Computed values

SrYGa in P4/nmm, No. 129
functional: AM05
density of states within about 0.2 eV of the Fermi level: 0.631 states/eV per atom

VPt3 in Pm-3m, -1.5% uniaxial strain along [001]
functional: MEAM (force field)
volume: 14 Å³/atom
expt.: unstrained VPt3 (Pm-3m): volume 14.49 Å³/atom (diffraction)